Benchmark for monoclinic CsH2PO4 (P21/m)

Density. Calculations give 3.42 g/cm³ with r2SCAN+rVV10, 3.288 g/cm³ with r2SCAN, 3.317 g/cm³ with PBEsol and 3.084 g/cm³ with PBE. In the lab it is 3.2 g/cm³ (monoclinic).

Volume. Calculations give 15.63 Å³/atom with BEEF-vdW, 14.51 Å³/atom with r2SCAN, 14.68 Å³/atom with MACE-MPA-0+D3(BJ) (machine-learned potential), 14.47 Å³/atom with PBEsol, 15.03 Å³/atom with HSE06, 15.56 Å³/atom with B3LYP, 15.47 Å³/atom with PBE, 13.46 Å³/atom with LDA, 14.51 Å³/atom with PET-MAD-S 1.6 (machine-learned potential), 14.1 Å³/atom with HSE06+D3, 15.01 Å³/atom with PBE0, 14.35 Å³/atom with SCAN, 14.67 Å³/atom with PBE+D3 and 16.21 Å³/atom with BLYP. Experiment gives 14.67 Å³/atom (diffraction).

Formation energy. Calculations give -1.831 eV/atom with PBE, -1.903 eV/atom with HSE06, -1.986 eV/atom with SCAN, -1.909 eV/atom with PBE0, -1.963 eV/atom with HSE06+D3, -1.98 eV/atom with r2SCAN+D4, -1.959 eV/atom with r2SCAN, -2.064 eV/atom with MACE-MPA-0+D3(BJ) (machine-learned potential), -1.907 eV/atom with AM05, -1.997 eV/atom with r2SCAN+rVV10, -1.895 eV/atom with rev-vdW-DF2, -1.973 eV/atom with r2SCANh, -1.97 eV/atom with LAK and -1.926 eV/atom with PBEsol. Experiment gives -374 kcal/mol, or -2.027 eV/atom (formation enthalpy, 298 K).